Calculated properties

LDA gives In$_{2}$AlPAs$_{2}$ (Cm, no. 8) an a-axis lattice constant of 13.64 Å, a lattice constant b of 4.130 Å, a lattice parameter c of 5.828 Å, a calculated density of 4.888 g/cm^3, an average distance from each atom to its closest neighbor of 2.443 Å and a conventional unit cell angle β of 115.1 °.

PBE gives a 2D sheet of W$_{2}$S$_{3}$Se an a-axis lattice constant of 3.218 Å, a lattice constant b of 5.569 Å, an average distance from each atom to its closest neighbor of 2.438 Å, a distance between the outermost atomic planes of 3.302 Å, a shortest Se nearest-neighbour distance of 2.544 Å and a d$_{max}$ from Se to its first coordination shell of 2.547 Å.

When unstrained CaPd5 (P6/mmm) is measured, a = 5.147, c = 4.224 Å (diffraction). PBEsol gives CaPd5 (P6/mmm) (+0.8% biaxial strain in the (0001) plane) an a-axis lattice constant of 5.299 Å, a lattice parameter c of 4.360 Å, a calculated density of 8.961 g/cm^3, an average distance from each atom to its closest neighbor of 2.722 Å, a shortest Ca nearest-neighbour distance of 3.060 Å and a d$_{max}$ from Ca to its first coordination shell of 3.431 Å.

PBE gives ZrTiSi2 (P21/m) (-0.8% biaxial strain in the (001) plane) an a-axis lattice constant of 5.140 Å, a lattice constant b of 3.694 Å, a lattice parameter c of 6.859 Å, a calculated density of 4.980 g/cm^3, an average distance from each atom to its closest neighbor of 2.536 Å and a shortest Si nearest-neighbour distance of 2.414 Å.

PBE gives PdNiAg2 (Pmmm) (no spin) an a-axis lattice constant of 2.796 Å, a lattice constant b of 3.955 Å, a lattice parameter c of 5.580 Å, a calculated density of 10.25 g/cm^3 and an average distance from each atom to its closest neighbor of 2.740 Å.

PBE predicts that CuInHf$_{2}$O$_{6}$ (P4/mmm, no. 123) has an a-axis lattice constant of 4.051 Å, a lattice parameter c of 8.212 Å, a calculated density of 7.778 g/cm^3 and an average distance from each atom to its closest neighbor of 2.192 Å.

In experiments on BaMoO3 (cubic perovskite, Pm-3m) at ambient pressure, the density is 7.08 g/cm³ (theoretical density). In experiments on BaMoO3 (perovskite type, Pm-3m) at ambient pressure, a = 4.04 Å. PBEsol gives cubic perovskite BaMoO$_{3}$ (at 6 GPa) an a-axis lattice constant of 3.973 Å, a calculated density of 7.446 g/cm^3, an average distance from each atom to its closest neighbor of 2.151 Å, a shortest Ba nearest-neighbour distance of 2.810 Å, a d$_{max}$ from Ba to its first coordination shell of 2.810 Å and a dilatation ΔV/V of -2.812 %.

PBEsol gives Pb$_{5}$Se$_{3}$Te$_{2}$ (C2/m, no. 12) an a-axis lattice constant of 14.63 Å, a lattice constant b of 4.413 Å, a lattice parameter c of 10.79 Å, a calculated density of 8.369 g/cm^3, an average distance from each atom to its closest neighbor of 3.081 Å and a conventional unit cell angle β of 119.5 °.